Lu₁₇Al₆CrO₃₆ in P1, No. 1 by r2SCAN → incompressibility 177 GPa
AgCdGaSe3 in Cm by the study of doping limits (r2SCAN, against HSE06's band edges) → n-type doping limit below the CBM -0.12 eV, p-type doping limit above the VBM 0.05 eV
sillenite Bi₁₂GeO₂₀ by r2SCAN+rVV10 → E_form -1.4 eV per atom
ordered Mg₀.₅Zn₀.₅S in P4̄m2, No. 115, copper at an interstitial site (Cuᵢ) by r2SCAN, against HSE06's band edges → donor ionization energy ΔE_D from the conduction band edge 0.14 eV, energy separation between the deepest defect level and the nearest band edge 0.14 eV
Nb6Mo5Os in Immm, (013) surface by r2SCAN → specific surface energy 3.1 J/m^2
ordered Hg₀.₁₂₅Cd₀.₈₇₅Te in F4̄3m, No. 216 by HSE06 → calculated energy band gap 1.3 eV
MgTa₄₄B₉₀ in C2/m, No. 12 by r2SCAN → crystallographic density D_x 12.09 g/cc, signed distance to the hull of all other phases (positive above) 61 meV atom⁻¹, crystal binding energy relative to isolated atoms 7.41 eV per atom, electronic density of states at the Fermi level N(E_F) 0.29 per eV per atom
(101̄0)-oriented Sc₃Si₅ surface in P6̄2m, No. 189 by r2SCAN+rVV10 → work function Φ 4.4 eV
(131)-oriented Zr₄SiC₂ surface in Cmcm, No. 63 by r2SCAN → specific surface energy 2.0 J/m^2
HfCu4Au in F-43m by r2SCAN → calculated energy band gap 0.0 eV
Zr3O in P6322 by r2SCAN → incompressibility 141 GPa
Rb2PaF7 in C2/c by an optimally tuned hybrid with spin-orbit coupling → calculated energy band gap 8.9 eV
perovskite calcium manganate in Pnma, No. 62 by HSE06 → calculated energy band gap 2.6 eV [measured: optical gap = 1.55 eV (at room temperature, from the onset of optical conductivity)]
Y₆TeO₁₂ in R3̄, No. 148 by r2SCAN → net magnetization 0.0 Bohr magnetons per atom
TiNbAs in Pnma, (012) surface by r2SCAN → specific surface energy 2.0 J/m^2
TaS5 in P21/m by rev-vdW-DF2 → atomic volume 21 A^3/atom